- In6P3AsSb2 (P3m1, #156), -1% axial strain in the [0001] direction: M06-HF calculated Eg (direct) 4.278 eV
- La2STeH2 (P-3m1, #164), +2% axial strain in the [1-100] direction: DD-RSH-CAM calculated Eg (direct) 2.575 eV
- SbNO2F6 (Cmmm, #65), at 8 gigapascals: GLLB-SC calculated Eg (direct) 7.567 eV
- La2Cs2TeSe3 (P3m1, #156), +3% isotropic strain within the (11-20) plane: evGW0@r²SCAN calculated Eg (direct) 3.340 eV
- Fr2NaLiSe2 (francium sodium lithium selenide) (P-4m2, #115), +3% strain along the [100] axis, no transverse cell relaxation: r2SCAN calculated Eg (direct) 2.333 eV
- CBr4N2S3 (Pna2_1, #33), at 1 gigapascals: HISS calculated Eg (direct) 2.522 eV
- α-cristobalite GeO2 (P4_12_12, #92), -2% axial strain in the [100] direction: HSE06 calculated Eg (direct) 5.571 eV, strain energy 1.181 meV atom⁻¹, uniaxial stress σ (positive in tension) -0.886 GPa; vs experiment: unstrained GeO2 (rutile, P42/mnm): band gap 4.6 eV
- C10H10Cl2HgN6O2 (P-1, #2), at 1.5 gigapascals: rVV10 calculated Eg (direct) 2.049 eV
- GaAl4N5 (gallium aluminum nitride) (Imm2, #44): HSE06 calculated Eg (direct) 4.426 eV
- Sr2Ca2SiGe (P-4m2, #115), at 3 gigapascals: PBEsol calculated Eg (direct) 0.202 eV
- HfTi2SnS8 (hafnium titanium tin sulfide) (P3m1, #156), at 1 gigapascals: B3PW91 calculated Eg (direct) 1.694 eV
- SnAl4SiTe2 (I-4, #82), +1% isotropic strain within the (001) plane: LDA calculated Eg (direct) 0.936 eV
- Ga2AlP3 (gallium aluminum phosphide) (Cm, #8), at 2 gigapascals: HSE06@PBE calculated Eg (direct) 2.357 eV
- PbMgSSe (R3m, #160), +1.2% axial strain in the [0001] direction: vdW-DF-cx calculated Eg (direct) 1.224 eV
- SnMg3Se2Te2 (R3m, #160): TASK calculated Eg (direct) 2.422 eV
- chalcopyrite MgSiAs2 (I-42d), -3% biaxial strain in the (100) plane: r2SCAN calculated Eg (direct) 1.321 eV; vs experiment: unstrained MgSiAs2 (I-42d): band gap 1.83 eV